Zr<sub>3</sub>Lu<sub>4</sub>O<sub>12</sub> (P-1) / r²SCAN shifted to the HSE06 gap / static refractive index n(0): 2.01 / ε<sub>inf</sub>: 4.02 / index of refraction at 589 nm: 2.04 / optical anisotropy Δn in the long-wavelength limit: 0.043 / optical anisotropy Δn (589 nm): 0.046 / Abbe value: 47
β-zirconium chloronitride / r²SCAN+rVV10 shifted to the HSE06 gap / static refractive index n(0): 2.31 / ε<sub>inf</sub>: 5.33 / index of refraction at 589 nm: 2.39 / optical anisotropy Δn in the long-wavelength limit: 0.117 / optical anisotropy Δn (589 nm): 0.143 / Abbe value: 21 [experiment: electronic permittivity 5 (in the basal plane, optical reflectivity)]